{"formula": "SiHClF6", "sg": "P1", "xc": "r2SCAN+D4", "calculated band gap [eV]": 3.74}
{"formula": "Rh6PbSbAs3", "sg": "P-6m2", "xc": "r2SCAN", "calculated band gap [eV]": 0.00}
{"formula": "gamma′-GaSe", "sg": "R-3m, #166", "xc": "DD-RSH-CAM with spin-orbit coupling", "calculated band gap [eV]": 2.11, "expt.": "GaSe (layered bulk, P-6m2): band gap = 2.1 eV (photoluminescence)"}
{"formula": "Zn(OH)F", "sg": "R3m, #160", "xc": "HSE06", "calculated band gap [eV]": 5.17, "expt.": "Zn(OH)F (Pna21): optical gap = 3.25 eV (298 K, indirect transition assumed, UV-Vis Tauc plot)"}
{"formula": "GeB5O7F3", "sg": "Cc, #9", "xc": "GW (G0W0 from r2SCAN)", "calculated band gap [eV]": 8.69}
{"formula": "Tl4HgI2Cl4", "sg": "P4/mnc, #128", "xc": "r2SCAN+rVV10", "calculated band gap [eV]": 1.98}
{"formula": "Rb2SiSb2", "sg": "Ibam", "xc": "HSE06", "calculated band gap [eV]": 1.15}
{"formula": "antifluorite K2Te", "xc": "HSE06", "calculated band gap [eV]": 2.94}